| Crystal | Space group | Case | lab value | Method | Remark | Result |
|---|---|---|---|---|---|---|
| rutile (titanium dioxide) | - | - | a = 4.584, c = 2.953 Å (rutile), density 4.23 g/cm³ (rutile, natural mineral) | DFT (PBEsol) | - | a-axis length 4.594 angstrom; c lattice constant 2.943 angstrom; density ρ 4.271 g/cm³; mean nearest-neighbour distance 1.944 angstrom; mean separation ⟨d⟩ between titanium and its 6 closest neighbors 1.955 angstrom |
| Sc2InN3 | No. 71 | - | - | DFT-LDA | doubtful | hole eff. mass (directional harmonic avg.) 0.567 m₀ |
| matlockite-type BaFI | No. 129 | - | a = 4.654, c = 7.962 Å (PbFCl type, single crystal, X-ray diffraction); BaFI (P4/nmm): density 5.45 g/cm³ (Eu-doped) | DFT (PBEsol) | - | a-axis length 4.615 angstrom; c lattice constant 7.903 angstrom; density ρ 5.587 g/cm³; mean nearest-neighbour distance 2.970 angstrom; mean separation ⟨d⟩ between iodine and its 18 closest neighbors 3.952 angstrom |
| MoSTe | - | sheet, two layers, parallel, S over a hollow | - | PBE+D3(BJ) | - | a-axis length 3.320 angstrom; mean nearest-neighbour distance 2.516 angstrom; vertical height h between the lowest and highest atoms 9.868 angstrom; interlayer separation d (center to center) 6.482 angstrom |
| TaNbW4 | No. 65 | SL with (m, n) = (1, 1) | - | PW91 | doubtful: it includes the strain energy of another functional's geometry | E_form -0.05 eV/atom |
| GeBi2SeTe3 | - | sheet, two layers, parallel, Te over Se | - | DFT (PBEsol) | doubtful | work function 4.19 eV |
| tantalum disulfide | - | ultrathin sheet, bilayer, 180° twist, S on top of S | - | DFT (PBEsol) | - | work function 6.04 eV |
| HfTiV2C2N2 | No. 123 | SL with (m, n) = (1, 1) | - | DFT (PBEsol) | - | N(E) within ~0.4 eV of EF 0.559 states/eV per atom |
| Be2Fe2CoNiSi2 | No. 115 | SL with (m, n) = (1, 1) | - | DFT (PBEsol) | - | E_form -0.60 eV/atom |
| VTeSe | - | sheet, two layers, turned 180°, Se over V | - | vdW-DF | doubtful | N(E) within ~0.2 eV of EF 0.265 states/eV per atom; spin polarization near EF -28.84 % |
| BaSrPt2As2 | No. 187 | SL with (m, n) = (2, 2) | - | DFT-LDA | - | average volume per atom 23.7 Å³/atom |
| SnPbGeSi | P-4m2 | 4 + 4 superlattice | - | DFT (PBE) | doubtful: it includes the strain energy of another functional's geometry | E_form 0.24 eV/atom |
| tantalum diselenide | - | ultrathin sheet, bilayer, parallel stacking, Se over Se | - | DFT-LDA | - | work function 5.67 eV |
| PdPtAu2 | No. 187 | SL with (m, n) = (2, 2) | - | DFT-LDA | - | average volume per atom 15.6 Å³/atom |
| NaLiSe2 | No. 194 | - | - | DFT (PBEsol) | - | average volume per atom 21.6 Å³/atom |
| TiMoSi2 | No. 187 | - | - | DFT-LDA | doubtful: it includes the strain energy of another functional's geometry | E_form -0.43 eV/atom |
| Nb2S2TeSe | No. 160 | SL with (m, n) = (2, 2) | - | PBE+D3(BJ) | - | E_form -0.90 eV/atom |
| Ba2TiSnO6 | No. 123 | - | - | SevenNet-l3i5 (machine-learned potential) | - | average volume per atom 13.9 Å³/atom |
| MnFeW2Si4 | No. 25 | SL with (m, n) = (1, 1) | - | DFT (PBEsol) | - | E_form -0.12 eV/atom |
| Ag2AlInTe4 | No. 82 | SL with (m, n) = (1, 1) | - | r2SCAN meta-GGA | - | average volume per atom 32.4 Å³/atom |
| HfSTe | - | sheet, two layers, parallel, Te over Hf | - | MS2 | - | N(E) within ~0.2 eV of EF 0.198 states/eV per atom |
| 4H-silver | No. 194 | - | - | DFT (PBE) | doubtful | N(E) within ~0.4 eV of EF 0.276 states/eV per atom |
| PbSnSeTe | No. 123 | - | - | DFT-LDA | - | average volume per atom 29.0 Å³/atom |
| hexagonal GaInO3 | No. 194 | - | - | DFT (PBEsol) | - | E_form -1.83 eV/atom |
| Mn3InC | No. 221 | - | - | PET-OMat-S (machine-learned potential) | - | average volume per atom 12.0 Å³/atom |
| Mo4S4Se3Te | No. 6 | - | - | GFN1-xTB (tight binding) | doubtful: it relaxed to a cell whose proportions differ from the given one's by over 8% | average volume per atom 18.8 Å³/atom |
| MnP-type PdSi | Pnma | - | volume 14.51 Å³/atom (diffraction) | DFT (PBE) | - | average volume per atom 15.1 Å³/atom |
| PbTl2GeTe2 | - | ultrathin sheet | - | PBE+D3(BJ) | - | a-axis length 4.458 angstrom; mean nearest-neighbour distance 2.811 angstrom; vertical height h between the lowest and highest atoms 9.294 angstrom |
| hafnium diselenide | - | ultrathin sheet, bilayer, parallel stacking, Se above subsurface Se | - | DFT-LDA | - | binding energy per unit area between the two layers 0.224 J m-2 |
| HgGeSe2 | - | sheet, two layers, turned 180°, Se over Hg | - | DFT (PBEsol) | doubtful | work function 5.59 eV |
| Hf4H7O | No. 215 | - | - | DFT (PBEsol) | doubtful: it includes the strain energy of another functional's geometry | E_form -0.89 eV/atom |
| NiNbMo2 | No. 225 | - | - | DFT (PBE) | - | average volume per atom 15.2 Å³/atom |